Relaxed structures from a DFT study of Bi on B's site in BAs (F-43m)

They can include metastable forms and reference structures, such as a clean host or a free molecule. Learned potentials proposed many of the starting structures, and made any amorphous part.

A periodic cell (As27B26Bi, charge +2), relaxed in r2SCAN with forces of up to 0.15 eV/Å left:
54
Lattice="-7.1767 0 7.1767 0 7.1767 7.1767 -7.1767 7.1767 0" pbc="T T T"
B -2.428 2.433 0.038
B -4.731 4.729 0.039
B -2.414 0.024 2.427
B -4.773 2.386 2.407
B -0.026 2.42 2.427
B -7.134 4.743 2.428
B -2.387 4.777 2.407
B -4.746 7.141 2.428
As -3.581 3.583 3.592
As -5.973 5.975 3.6
As -8.366 8.367 3.599
B -7.158 2.439 4.737
B -11.9 7.175 4.733
B -2.436 7.165 4.734
B -7.179 11.901 4.737
B -9.552 4.789 4.779
B -4.771 4.775 4.79
B -7.169 7.171 4.789
B -9.567 9.566 4.79
B -4.786 9.552 4.78
As -5.979 3.594 5.982
As -8.364 5.978 5.975
As -3.587 5.981 5.982
As -10.751 8.36 5.982
As -5.975 8.364 5.975
As -8.359 10.747 5.982
B -4.74 2.427 7.167
B -7.171 4.788 7.175
B -9.556 7.169 7.175
B -4.782 7.173 7.175
B -7.166 9.554 7.176
B -9.597 11.914 7.167
As -10.757 10.759 8.349
As -8.364 3.601 8.368
As -10.743 5.977 8.368
As -5.976 5.979 8.361
As -8.363 8.363 8.361
As -3.594 8.364 8.368
As -5.973 10.739 8.369
As -12.956 8.57 8.589
As -8.558 12.946 8.591
B -4.778 4.783 9.55
B -7.169 7.17 9.559
B -9.559 9.558 9.551
As -10.767 8.361 10.74
As -13.151 10.75 10.741
As -8.364 10.767 10.742
As -10.746 13.156 10.739
As -8.356 5.984 10.753
As -5.981 8.357 10.753
As -8.639 8.649 12.904
As -12.871 12.865 12.903
As -10.756 10.758 13.138
Bi -7.165 7.17 14.25

A periodic cell (As27B26Bi), relaxed in r2SCAN with forces of up to 0.51 eV/Å left:
54
Lattice="-7.1767 0 7.1767 0 7.1767 7.1767 -7.1767 7.1767 0" pbc="T T T"
B -2.412 2.418 0.049
B -4.75 4.751 0.045
B -2.396 0.041 2.41
B -4.797 2.405 2.402
B -0.048 2.403 2.412
B -7.181 4.761 2.426
B -2.405 4.799 2.403
B -4.76 7.187 2.429
As -3.596 3.598 3.594
As -5.987 5.989 3.587
As -8.38 8.38 3.587
B -4.713 0.039 4.729
B -0.04 4.717 4.733
B -7.187 2.429 4.77
B -2.401 2.404 4.8
B -9.547 4.79 4.789
B -4.791 4.793 4.797
B -7.182 7.184 4.791
B -2.428 7.192 4.768
B -4.789 9.55 4.792
As -5.988 3.596 5.991
As -8.372 5.987 5.982
As -3.593 5.989 5.99
As -10.769 8.388 5.989
As -5.985 8.374 5.982
As -8.387 10.77 5.99
B -4.763 2.439 7.202
B -7.185 4.791 7.189
B -9.572 7.185 7.182
B -4.788 7.185 7.189
B -7.184 9.573 7.182
B -9.61 11.937 7.201
As -8.382 3.596 8.383
As -10.774 5.994 8.375
As -5.981 5.983 8.372
As -8.376 8.377 8.374
As -3.593 8.382 8.382
As -10.77 10.771 8.364
As -5.991 10.775 8.372
As -13.015 8.56 8.549
As -8.551 13.014 8.543
B -4.785 4.787 9.566
B -7.178 7.179 9.574
B -9.571 9.574 9.577
As -13.182 10.724 10.728
As -10.722 13.182 10.727
As -8.379 5.988 10.767
As -10.77 8.365 10.767
As -5.984 8.378 10.766
As -8.361 10.771 10.766
As -12.589 12.591 12.575
As -8.558 8.561 13.018
As -10.73 10.731 13.169
Bi -14.11 14.108 14.123

A periodic cell (As27B26Bi, charge +1, atomic moments summing to 0.5 μB), relaxed in r2SCAN with forces of up to 0.13 eV/Å left:
54
Lattice="-7.1767 0 7.1767 0 7.1767 7.1767 -7.1767 7.1767 0" pbc="T T T"
B -2.421 2.426 0.042
B -4.731 4.73 0.044
B -2.406 0.023 2.419
B -4.781 2.391 2.402
B -0.027 2.412 2.42
B -7.152 4.751 2.426
B -2.391 4.784 2.402
B -4.752 7.158 2.428
As -3.585 3.587 3.59
As -5.978 5.98 3.59
As -8.37 8.371 3.59
B -4.714 0.011 4.726
B -7.165 2.438 4.746
B -0.014 4.717 4.73
B -2.437 7.171 4.743
B -9.551 4.79 4.787
B -4.779 4.78 4.791
B -7.174 7.175 4.789
B -9.569 9.57 4.792
B -4.788 9.553 4.788
As -5.979 3.592 5.985
As -8.367 5.981 5.979
As -3.589 5.98 5.984
As -10.758 8.372 5.983
As -5.979 8.368 5.979
As -8.371 10.757 5.984
B -7.174 4.787 7.18
B -9.562 7.175 7.179
B -4.783 7.175 7.18
B -11.921 9.61 7.184
B -7.173 9.563 7.179
B -9.605 11.919 7.184
As -8.368 3.594 8.373
As -10.757 5.982 8.372
As -5.977 5.979 8.368
As -8.369 8.37 8.368
As -3.589 8.369 8.373
As -10.761 10.763 8.361
As -5.98 10.756 8.372
As -12.96 8.576 8.579
As -8.568 12.956 8.578
B -4.781 4.785 9.563
B -7.172 7.174 9.566
B -9.563 9.564 9.566
As -13.163 10.739 10.74
As -10.735 13.166 10.738
As -8.366 5.982 10.758
As -10.771 8.36 10.752
As -5.979 8.366 10.758
As -8.359 10.771 10.753
As -12.779 12.778 12.794
As -8.632 8.636 12.915
As -10.749 10.751 13.156
Bi -14.269 14.272 14.194

A periodic cell (As27B26Bi), relaxed in r2SCAN with forces of up to 0.19 eV/Å left:
54
Lattice="-7.1767 0 7.1767 0 7.1767 7.1767 -7.1767 7.1767 0" pbc="T T T"
B -2.422 2.428 0.064
B -4.737 4.734 0.062
B -4.78 2.385 2.402
B -0.015 2.403 2.416
B -7.15 4.761 2.418
B -2.386 4.784 2.403
B -9.571 7.185 2.416
B -4.764 7.159 2.419
As -3.583 3.585 3.593
As -5.975 5.978 3.585
As -8.368 8.369 3.584
B -7.153 2.447 4.741
B -11.887 7.184 4.732
B -2.446 7.159 4.739
B -7.187 11.891 4.736
B -9.547 4.788 4.796
B -4.777 4.778 4.799
B -7.171 7.173 4.79
B -9.564 9.566 4.798
B -4.788 9.55 4.796
As -5.969 3.585 5.991
As -8.364 5.979 5.984
As -3.582 5.972 5.99
As -10.76 8.372 5.986
As -5.977 8.366 5.985
As -8.371 10.76 5.987
B -7.17 4.779 7.186
B -9.564 7.172 7.185
B -4.777 7.172 7.187
B -11.919 9.602 7.204
B -7.171 9.565 7.185
B -9.597 11.916 7.204
As -8.366 3.582 8.382
As -10.764 5.978 8.381
As -5.973 5.975 8.375
As -8.369 8.369 8.373
As -3.578 8.365 8.383
As -10.759 10.76 8.37
As -5.976 10.763 8.38
As -12.975 8.55 8.556
As -8.542 12.97 8.555
B -7.171 7.172 9.574
B -9.561 9.563 9.578
B -11.954 11.956 9.576
As -13.165 10.73 10.747
As -10.726 13.164 10.746
As -8.369 5.975 10.765
As -10.783 8.353 10.752
As -5.971 8.368 10.764
As -8.348 10.784 10.751
As -8.733 8.736 12.813
As -12.747 12.749 12.775
As -10.755 10.756 13.18
Bi -7.144 7.151 14.079

A periodic cell (As64B63Bi, charge +2), relaxed in r2SCAN:
128
Lattice="-9.5689 0 9.5689 0 9.5689 9.5689 -9.5689 9.5689 0" pbc="T T T"
B -4.787 4.785 0.014
B -7.114 7.111 0.015
B -2.452 0.005 2.45
B -7.17 4.775 2.394
B -2.394 4.781 2.391
B -9.547 7.112 2.45
B -4.779 7.167 2.395
B -0.006 2.454 2.455
B -7.11 9.546 2.455
As -3.587 3.585 3.584
As -5.978 5.975 3.586
As -8.371 8.372 3.606
As -10.76 10.761 3.601
B -4.784 0.016 4.78
B -2.394 2.392 4.783
B -9.551 4.785 4.777
B -4.784 4.777 4.781
B -0.017 4.784 4.783
B -11.96 7.179 4.788
B -7.169 7.166 4.785
B -2.397 7.167 4.777
B -4.785 9.548 4.779
B -9.566 9.566 4.793
B -7.177 11.962 4.791
As -5.981 3.585 5.977
As -8.37 5.984 5.982
As -3.589 5.976 5.975
As -10.764 8.374 5.983
As -5.985 8.37 5.982
As -13.152 10.767 5.981
As -8.371 10.766 5.983
As -10.766 13.152 5.981
B -7.115 0.004 7.111
B -0.017 7.112 7.111
B -2.459 9.55 7.104
B -4.783 2.391 7.171
B -11.962 4.797 7.171
B -7.173 4.781 7.17
B -2.397 4.776 7.168
B -14.345 7.179 7.173
B -9.567 7.177 7.175
B -4.787 7.167 7.168
B -11.958 9.569 7.175
B -7.178 9.565 7.174
B -9.57 11.957 7.175
B -4.797 11.962 7.171
B -7.179 14.345 7.174
As -8.378 3.603 8.373
As -10.765 5.989 8.368
As -5.986 5.984 8.366
As -13.15 8.374 8.369
As -8.374 8.375 8.369
As -3.606 8.373 8.369
As -15.535 10.76 8.373
As -10.763 10.764 8.37
As -5.987 10.766 8.367
As -13.153 13.151 8.366
As -8.372 13.151 8.368
As -10.764 15.53 8.369
B -4.781 4.785 9.547
B -2.452 7.113 9.549
Bi -9.572 0.034 9.56
B -7.111 2.455 9.56
B -9.569 4.796 9.564
B -11.959 7.177 9.566
B -7.178 7.177 9.562
B -14.341 9.566 9.567
B -9.569 9.567 9.565
B -4.796 9.567 9.562
B -11.958 11.957 9.563
B -7.179 11.957 9.566
B -2.46 12.026 9.569
B -9.568 14.339 9.565
As -10.76 3.602 10.755
As -13.151 5.984 10.763
As -8.373 5.989 10.76
As -15.529 8.371 10.761
As -10.764 8.374 10.76
As -5.988 8.374 10.759
As -13.15 10.766 10.761
As -8.374 10.765 10.759
As -3.602 10.761 10.755
As -15.51 13.2 10.762
As -10.765 13.151 10.76
As -5.984 13.151 10.763
As -13.192 15.517 10.76
As -8.371 15.528 10.761
As -17.679 11.011 11.025
As -10.993 17.696 10.996
B -7.176 4.796 11.957
B -9.571 7.177 11.954
B -4.792 7.179 11.955
B -11.959 9.565 11.955
B -7.179 9.569 11.954
B -14.342 11.962 11.955
B -9.567 11.957 11.954
B -4.785 11.96 11.96
B -11.959 14.345 11.954
As -10.767 5.984 13.147
As -13.152 8.37 13.148
As -8.374 8.374 13.145
As -10.766 10.766 13.145
As -5.985 10.767 13.148
As -8.371 13.151 13.149
As -15.51 10.773 13.191
As -17.938 13.2 13.192
As -13.157 13.163 13.15
As -10.767 15.517 13.187
As -15.549 15.556 13.151
As -13.193 17.944 13.188
B -7.178 7.179 14.34
B -9.571 9.567 14.336
B -11.962 11.962 14.335
B -7.174 11.96 14.347
B -14.353 14.356 14.348
As -10.765 8.373 15.525
As -13.199 10.774 15.503
As -8.377 10.761 15.529
As -15.551 13.163 15.545
As -10.771 13.201 15.502
As -17.94 15.517 15.509
As -13.158 15.556 15.544
As -15.513 17.944 15.508
B -9.563 12.025 16.673
As -11.034 11.021 17.666
As -17.707 17.694 17.705
As -13.2 13.202 17.932
As -15.514 15.517 17.935

A periodic cell (As64B63Bi, charge +2), relaxed in r2SCAN with forces of up to 0.38 eV/Å left:
128
Lattice="-9.5689 0 9.5689 0 9.5689 9.5689 -9.5689 9.5689 0" pbc="T T T"
B -2.457 2.457 0.011
B -4.784 4.785 0.012
B -7.112 7.112 0.007
B -4.789 2.399 2.394
B -7.172 4.782 2.392
B -2.398 4.79 2.394
B -4.781 7.173 2.393
B -2.457 0.014 2.452
B -0.015 2.456 2.452
B -9.557 7.113 2.452
B -7.113 9.558 2.451
As -3.589 3.589 3.586
As -5.98 5.98 3.585
As -8.376 8.375 3.602
As -10.764 10.763 3.603
B -4.783 0.016 4.78
B -7.171 2.399 4.776
B -2.397 2.398 4.784
B -9.553 4.785 4.781
B -4.785 4.785 4.779
B -0.016 4.783 4.779
B -11.96 7.176 4.79
B -7.172 7.173 4.784
B -2.398 7.172 4.776
B -9.57 9.57 4.793
B -4.785 9.554 4.78
B -7.177 11.96 4.789
As -5.978 3.59 5.974
As -8.372 5.984 5.979
As -3.59 5.979 5.974
As -10.766 8.371 5.983
As -5.984 8.371 5.979
As -13.154 10.766 5.979
As -8.373 10.765 5.983
As -10.767 13.154 5.98
B -7.111 0.013 7.107
B -9.555 2.457 7.108
B -0.011 7.112 7.107
B -2.456 9.557 7.108
B -4.78 2.398 7.167
B -11.96 4.794 7.172
B -7.171 4.79 7.166
B -2.397 4.782 7.168
B -14.342 7.177 7.172
B -9.567 7.179 7.174
B -4.788 7.172 7.167
B -11.959 9.571 7.174
B -7.179 9.567 7.174
B -9.571 11.96 7.174
B -4.795 11.96 7.172
B -7.176 14.342 7.171
As -8.373 3.608 8.369
As -10.765 5.986 8.368
As -5.983 5.983 8.368
As -13.15 8.372 8.368
As -8.374 8.373 8.37
As -3.607 8.374 8.37
As -15.529 10.763 8.37
As -10.764 10.763 8.369
As -5.987 10.764 8.368
As -8.372 13.149 8.367
As -13.154 13.154 8.367
As -10.762 15.53 8.37
B -4.785 4.784 9.549
B -7.112 2.457 9.551
B -9.569 4.797 9.565
B -2.456 7.113 9.553
B -11.959 7.178 9.566
B -7.178 7.179 9.562
B -14.34 9.569 9.563
B -9.569 9.57 9.565
B -4.797 9.569 9.565
B -11.959 11.96 9.562
B -7.178 11.96 9.567
B -9.569 14.339 9.564
Bi -9.563 19.12 9.569
As -10.764 3.608 10.76
As -13.154 5.984 10.762
As -8.372 5.987 10.76
As -15.531 8.375 10.758
As -10.764 8.373 10.76
As -5.987 8.371 10.761
As -13.149 10.764 10.76
As -8.373 10.764 10.76
As -3.609 10.763 10.76
As -10.765 13.149 10.761
As -15.511 13.194 10.763
As -5.984 13.155 10.762
As -13.195 15.509 10.763
As -8.375 15.53 10.758
As -17.697 11.013 11.007
As -11.014 17.696 11.009
B -7.177 4.794 11.955
B -9.571 7.178 11.955
B -4.794 7.176 11.956
B -11.959 9.567 11.955
B -7.178 9.571 11.955
B -14.343 11.96 11.956
B -9.566 11.96 11.955
B -11.96 14.343 11.956
As -13.155 8.372 13.15
As -8.372 8.371 13.145
As -10.764 10.764 13.145
As -8.371 13.155 13.15
As -10.766 5.983 13.151
As -15.51 10.766 13.191
As -5.983 10.766 13.15
As -17.938 13.194 13.19
As -13.157 13.156 13.152
As -15.549 15.548 13.152
As -10.767 15.509 13.191
As -13.195 17.937 13.191
B -7.177 7.177 14.338
B -9.568 9.569 14.336
B -11.96 11.96 14.338
B -14.354 14.353 14.348
As -10.762 8.374 15.526
As -13.195 10.766 15.506
As -8.373 10.763 15.525
As -15.549 13.155 15.544
As -10.767 13.194 15.506
As -17.938 15.509 15.505
As -13.157 15.547 15.544
As -15.51 17.937 15.505
As -11.013 11.015 17.691
As -17.688 17.69 17.684
As -13.196 13.194 17.934
As -15.51 15.509 17.933

A periodic cell (As64B63Bi), relaxed in r2SCAN with forces of up to 0.14 eV/Å left:
128
Lattice="-9.5689 0 9.5689 0 9.5689 9.5689 -9.5689 9.5689 0" pbc="T T T"
B -2.444 2.445 0.013
B -4.763 4.763 0.012
B -7.096 7.097 0.018
B -2.444 0.012 2.445
B -4.791 2.395 2.397
B -0.012 2.444 2.444
B -7.177 4.782 2.394
B -2.396 4.792 2.397
B -9.572 7.125 2.447
B -4.783 7.177 2.394
As -3.59 3.59 3.591
As -5.98 5.979 3.588
As -8.373 8.374 3.593
As -10.766 10.766 3.6
B -4.766 0.01 4.766
B -2.395 2.395 4.791
B -9.561 4.781 4.786
B -4.786 4.785 4.787
B -0.011 4.764 4.764
B -11.956 7.175 4.788
B -7.175 7.176 4.786
B -2.393 7.177 4.784
B -9.569 9.569 4.791
B -4.782 9.561 4.784
B -7.174 11.958 4.787
As -5.981 3.585 5.982
As -8.371 5.979 5.982
As -3.587 5.98 5.981
As -10.763 8.371 5.985
As -5.98 8.37 5.981
As -13.155 10.764 5.98
As -8.371 10.764 5.983
As -10.765 13.154 5.98
B -7.1 0.017 7.101
B -9.572 2.444 7.128
B -0.018 7.098 7.097
B -11.957 4.785 7.176
B -7.176 4.785 7.177
B -14.336 7.172 7.173
B -9.566 7.176 7.178
B -4.785 7.176 7.176
B -11.96 9.569 7.178
B -7.176 9.567 7.177
B -14.352 11.96 7.178
B -9.569 11.96 7.177
B -4.786 11.958 7.175
B -7.172 14.338 7.173
B -11.962 14.351 7.177
As -8.374 3.591 8.375
As -10.764 5.981 8.373
As -5.981 5.979 8.372
As -13.151 8.368 8.372
As -8.372 8.371 8.373
As -3.592 8.374 8.374
As -15.545 10.763 8.374
As -10.764 10.764 8.371
As -5.982 10.764 8.372
As -13.155 13.153 8.37
As -8.369 13.151 8.37
As -10.765 15.543 8.373
B -7.127 2.444 9.572
B -9.569 4.788 9.57
B -4.784 4.781 9.562
B -2.446 7.126 9.572
B -11.959 7.176 9.571
B -7.177 7.176 9.567
B -14.348 9.566 9.568
B -9.568 9.569 9.569
B -4.79 9.569 9.57
B -11.959 11.959 9.568
B -7.176 11.96 9.57
B -9.566 14.349 9.567
As -10.768 3.598 10.769
As -13.155 5.978 10.766
As -8.372 5.981 10.765
As -15.545 8.372 10.767
As -10.764 8.37 10.764
As -5.984 8.37 10.764
As -13.153 10.761 10.763
As -8.371 10.764 10.764
As -3.599 10.767 10.768
As -15.519 13.182 10.76
As -10.762 13.153 10.763
As -5.979 13.154 10.767
As -13.185 15.517 10.759
As -8.372 15.543 10.766
As -17.736 10.993 10.993
As -10.998 17.73 10.998
B -7.175 4.785 11.957
B -9.57 7.176 11.96
B -4.787 7.175 11.957
B -16.694 9.574 12.015
B -11.959 9.566 11.96
B -7.177 9.57 11.96
B -14.346 11.959 11.96
B -9.567 11.959 11.96
B -11.959 14.346 11.96
As -15.549 15.546 13.15
As -10.765 5.979 13.156
As -13.154 8.369 13.155
As -8.371 8.369 13.151
As -15.518 10.759 13.185
As -10.762 10.76 13.154
As -5.98 10.764 13.156
As -17.946 13.175 13.177
As -13.154 13.153 13.155
As -8.37 13.153 13.156
As -10.759 15.517 13.186
As -13.177 17.945 13.178
B -7.173 7.172 14.337
B -11.959 11.958 14.347
B -9.566 9.566 14.35
B -7.178 11.96 14.353
B -14.351 14.351 14.352
As -10.766 8.372 15.547
As -13.184 10.76 15.52
As -8.373 10.764 15.548
As -15.548 13.149 15.549
As -10.76 13.181 15.521
As -17.949 15.492 15.493
As -13.149 15.546 15.549
As -15.494 17.948 15.495
B -12.014 9.575 16.695
As -17.458 17.455 17.46
As -10.992 10.993 17.738
As -13.177 13.175 17.947
As -15.492 15.492 17.949
Bi -18.978 18.969 18.982

A periodic cell (As64B63Bi, charge +1, atomic moments summing to 0.5 μB), relaxed in r2SCAN with forces of up to 0.20 eV/Å left:
128
Lattice="-9.5689 0 9.5689 0 9.5689 9.5689 -9.5689 9.5689 0" pbc="T T T"
B -2.451 2.452 0.003
B -4.779 4.78 0.006
B -7.109 7.111 0
B -2.451 0.008 2.448
B -0.007 2.452 2.448
B -7.11 9.562 2.45
B -9.559 7.11 2.451
As -3.585 3.586 3.582
As -5.977 5.978 3.582
As -8.369 8.371 3.592
As -10.76 10.761 3.595
B -4.78 0.01 4.777
B -2.392 2.393 4.781
B -9.553 4.782 4.78
B -4.781 4.783 4.777
B -0.01 4.78 4.776
B -11.956 7.175 4.787
B -7.171 7.173 4.781
B -9.564 9.566 4.786
B -4.782 9.555 4.779
B -7.174 11.958 4.785
As -5.977 3.587 5.973
As -8.368 5.981 5.977
As -3.586 5.978 5.972
As -10.759 8.37 5.98
As -5.981 8.368 5.977
As -13.151 10.763 5.977
As -8.369 10.762 5.979
As -10.764 13.151 5.977
B -7.11 0.008 7.106
B -9.557 2.453 7.107
B -0.005 7.111 7.104
B -2.452 9.561 7.107
B -4.779 2.394 7.167
B -11.957 4.789 7.171
B -7.171 4.786 7.167
B -2.392 4.781 7.167
B -14.34 7.175 7.171
B -9.564 7.176 7.173
B -4.784 7.172 7.167
B -11.956 9.568 7.172
B -7.176 9.565 7.172
B -9.567 11.957 7.171
B -4.789 11.957 7.17
B -7.173 14.342 7.17
As -8.369 3.596 8.365
As -10.761 5.981 8.367
As -5.98 5.98 8.364
As -13.148 8.37 8.368
As -8.371 8.371 8.368
As -3.595 8.37 8.366
As -15.533 10.761 8.367
As -10.762 10.762 8.367
As -5.982 10.761 8.366
As -8.37 13.148 8.366
As -13.152 13.152 8.365
As -10.76 15.535 8.367
B -7.111 2.453 9.553
B -9.566 4.788 9.562
B -4.783 4.782 9.551
B -2.453 7.111 9.554
B -11.956 7.175 9.564
B -7.176 7.176 9.56
B -14.342 9.566 9.563
B -9.567 9.567 9.564
B -4.79 9.566 9.561
B -11.957 11.958 9.561
B -7.175 11.957 9.563
B -9.566 14.342 9.562
As -10.762 3.596 10.758
As -13.151 5.98 10.761
As -8.37 5.981 10.757
As -15.536 8.372 10.758
As -10.762 8.37 10.759
As -5.983 8.369 10.757
As -13.149 10.762 10.758
As -8.37 10.762 10.759
As -3.597 10.76 10.757
As -10.762 13.149 10.758
As -15.511 13.188 10.757
As -5.981 13.15 10.76
As -13.19 15.509 10.757
As -8.371 15.535 10.757
As -17.669 11.034 11.027
As -11.036 17.665 11.033
B -11.961 4.785 11.957
B -7.174 4.79 11.953
B -14.348 7.173 11.957
B -9.568 7.175 11.952
B -4.79 7.175 11.953
B -11.957 9.566 11.953
B -7.175 9.568 11.952
B -14.342 11.958 11.955
B -9.565 11.958 11.954
B -4.784 11.961 11.957
B -11.958 14.343 11.955
B -7.171 14.349 11.957
As -10.764 5.98 13.147
As -13.152 8.369 13.148
As -8.371 8.37 13.144
As -10.762 10.761 13.146
As -5.98 10.763 13.147
As -13.152 13.152 13.15
As -8.368 13.152 13.148
As -15.547 15.546 13.149
As -15.51 10.76 13.187
As -17.94 13.188 13.185
As -10.759 15.509 13.188
As -13.189 17.939 13.186
B -11.961 7.173 14.343
B -7.174 7.175 14.336
B -9.566 9.566 14.338
B -11.958 11.958 14.34
B -7.171 11.962 14.343
B -14.35 14.351 14.347
As -10.762 8.37 15.531
As -13.189 10.759 15.507
As -8.371 10.761 15.53
As -15.547 13.151 15.543
As -10.759 13.188 15.508
As -17.94 15.508 15.504
As -13.151 15.546 15.544
As -15.509 17.939 15.506
As -11.027 11.03 17.669
As -17.661 17.663 17.656
As -13.188 13.187 17.936
As -15.508 15.508 17.937
Bi -19.134 19.121 19.123

A periodic cell (As27B26Bi, charge +2), relaxed in HSE06:
54
Lattice="-7.1767 0 7.1767 0 7.1767 7.1767 -7.1767 7.1767 0" pbc="T T T"
B -2.429 2.434 0.036
B -4.732 4.73 0.036
B -2.414 0.024 2.428
B -4.773 2.386 2.409
B -0.027 2.42 2.428
B -7.133 4.744 2.428
B -2.388 4.778 2.409
B -4.747 7.141 2.427
As -3.58 3.582 3.594
As -5.971 5.974 3.602
As -8.365 8.366 3.602
B -7.158 2.438 4.738
B -11.903 7.175 4.735
B -2.434 7.167 4.735
B -7.179 11.902 4.738
B -9.552 4.789 4.778
B -4.77 4.775 4.793
B -7.168 7.17 4.79
B -9.567 9.565 4.793
B -4.785 9.552 4.778
As -5.98 3.595 5.982
As -8.363 5.977 5.973
As -3.586 5.983 5.982
As -10.751 8.358 5.983
As -5.973 8.363 5.973
As -8.357 10.745 5.982
B -4.742 2.425 7.168
B -7.172 4.788 7.176
B -9.555 7.167 7.175
B -4.782 7.173 7.175
B -7.165 9.552 7.175
B -9.595 11.915 7.168
As -10.757 10.758 8.346
As -8.365 3.604 8.367
As -10.741 5.976 8.367
As -5.975 5.979 8.358
As -8.362 8.362 8.358
As -3.596 8.364 8.367
As -5.973 10.737 8.367
As -12.959 8.567 8.587
As -8.556 12.949 8.588
B -4.779 4.783 9.549
B -9.559 9.558 9.549
B -7.168 7.17 9.558
As -10.766 8.362 10.738
As -13.15 10.751 10.739
As -8.364 10.766 10.739
As -10.748 13.155 10.738
As -8.355 5.985 10.751
As -5.982 8.356 10.751
As -8.633 8.644 12.91
As -12.881 12.874 12.909
As -10.757 10.759 13.136
Bi -7.168 7.171 14.258

A periodic cell (As27B26Bi, charge +1, net moment 1 μB), relaxed in HSE06:
54
Lattice="-7.1767 0 7.1767 0 7.1767 7.1767 -7.1767 7.1767 0" pbc="T T T"
B -2.419 2.425 0.044
B -4.731 4.73 0.04
B -2.406 0.025 2.419
B -4.781 2.392 2.404
B -0.033 2.412 2.42
B -7.148 4.752 2.424
B -2.394 4.786 2.405
B -4.753 7.158 2.425
As -3.586 3.588 3.594
As -5.976 5.981 3.59
As -8.371 8.37 3.593
B -4.716 0.012 4.726
B -7.164 2.437 4.748
B -0.017 4.717 4.73
B -2.434 7.172 4.745
B -9.551 4.789 4.787
B -4.779 4.783 4.794
B -7.173 7.175 4.789
B -9.57 9.569 4.795
B -4.787 9.553 4.787
As -5.98 3.596 5.986
As -8.366 5.982 5.977
As -3.588 5.983 5.986
As -10.758 8.371 5.985
As -5.978 8.366 5.977
As -8.371 10.754 5.985
B -7.175 4.789 7.182
B -9.561 7.174 7.178
B -4.784 7.176 7.181
B -11.923 9.61 7.183
B -7.172 9.56 7.178
B -9.603 11.92 7.182
As -8.369 3.6 8.374
As -10.756 5.983 8.368
As -5.975 5.979 8.366
As -8.368 8.369 8.364
As -3.592 8.368 8.374
As -10.761 10.763 8.358
As -5.979 10.752 8.368
As -12.961 8.581 8.579
As -8.571 12.954 8.578
B -4.782 4.783 9.564
B -7.172 7.174 9.563
B -9.562 9.564 9.565
As -10.77 8.361 10.749
As -13.164 10.737 10.738
As -8.358 10.771 10.749
As -10.735 13.165 10.736
As -8.365 5.985 10.754
As -5.981 8.365 10.754
As -12.786 12.784 12.794
As -8.622 8.629 12.924
As -10.746 10.747 13.153
Bi -14.268 14.27 14.21

A periodic cell (As27B26Bi), relaxed in HSE06:
54
Lattice="-7.1767 0 7.1767 0 7.1767 7.1767 -7.1767 7.1767 0" pbc="T T T"
B -4.744 4.745 0.034
B -2.409 2.415 0.052
B -2.395 0.044 2.409
B -4.8 2.409 2.402
B -0.054 2.401 2.41
B -7.175 4.761 2.425
B -2.411 4.805 2.403
B -4.761 7.184 2.427
As -3.6 3.602 3.594
As -5.989 5.993 3.588
As -8.386 8.383 3.594
B -4.708 0.034 4.727
B -0.036 4.712 4.731
B -7.182 2.428 4.77
B -2.406 2.409 4.802
B -9.544 4.79 4.79
B -4.794 4.796 4.799
B -7.184 7.186 4.793
B -2.427 7.188 4.769
B -4.79 9.547 4.793
As -5.989 3.601 5.994
As -8.373 5.99 5.982
As -3.595 5.99 5.994
As -10.772 8.389 5.989
As -5.988 8.374 5.983
As -8.387 10.771 5.99
B -4.761 2.441 7.203
B -7.184 4.797 7.192
B -9.572 7.188 7.181
B -4.793 7.185 7.191
B -7.186 9.572 7.182
B -9.612 11.935 7.202
As -8.384 3.605 8.383
As -10.778 5.996 8.365
As -5.981 5.983 8.378
As -8.377 8.379 8.375
As -3.599 8.383 8.383
As -10.771 10.773 8.37
As -5.992 10.778 8.364
As -8.556 13.007 8.55
As -13.012 8.564 8.552
B -4.786 4.787 9.573
B -7.179 7.181 9.576
B -9.571 9.574 9.581
As -13.183 10.716 10.724
As -10.715 13.18 10.723
As -8.376 5.986 10.766
As -10.77 8.362 10.767
As -5.981 8.375 10.766
As -8.357 10.771 10.764
As -12.584 12.585 12.565
As -8.557 8.561 13.012
As -10.723 10.725 13.164
Bi -14.097 14.095 14.125

A periodic cell (As27B26Bi, charge +2), relaxed in DD-RSH-CAM:
54
Lattice="-7.1767 0 7.1767 0 7.1767 7.1767 -7.1767 7.1767 0" pbc="T T T"
B -2.429 2.435 0.039
B -4.732 4.73 0.038
B -2.413 0.025 2.428
B -4.773 2.386 2.41
B -0.029 2.42 2.428
B -7.132 4.744 2.428
B -2.388 4.778 2.41
B -4.747 7.139 2.427
As -3.58 3.582 3.594
As -5.971 5.974 3.603
As -8.365 8.366 3.603
B -7.158 2.439 4.738
B -11.903 7.175 4.735
B -2.434 7.166 4.735
B -7.18 11.902 4.738
B -9.552 4.789 4.778
B -4.769 4.775 4.794
B -7.168 7.17 4.791
B -9.567 9.565 4.794
B -4.785 9.552 4.778
As -5.98 3.596 5.983
As -8.363 5.977 5.972
As -3.586 5.983 5.983
As -10.751 8.357 5.983
As -5.973 8.363 5.972
As -8.357 10.745 5.983
B -4.743 2.425 7.168
B -7.173 4.789 7.176
B -9.555 7.167 7.176
B -4.782 7.173 7.176
B -7.164 9.552 7.176
B -9.594 11.916 7.168
As -10.757 10.758 8.344
As -8.365 3.605 8.367
As -10.741 5.976 8.367
As -5.975 5.979 8.358
As -8.362 8.362 8.358
As -3.597 8.364 8.367
As -5.973 10.736 8.367
As -12.96 8.568 8.589
As -8.555 12.949 8.589
B -4.778 4.782 9.549
B -9.559 9.558 9.549
B -7.168 7.17 9.557
As -10.766 8.361 10.737
As -13.151 10.751 10.738
As -8.363 10.766 10.738
As -10.748 13.156 10.737
As -8.355 5.985 10.751
As -5.982 8.356 10.751
As -8.637 8.648 12.907
As -12.877 12.87 12.906
As -10.757 10.759 13.135
Bi -7.168 7.171 14.254
